Benchmark for Li2AlO(BO3) (P21/c)

Volume
- lab: 10.18 Å³/atom (293 K, diffraction)
- calculated, r2SCAN: 10.13 Å³/atom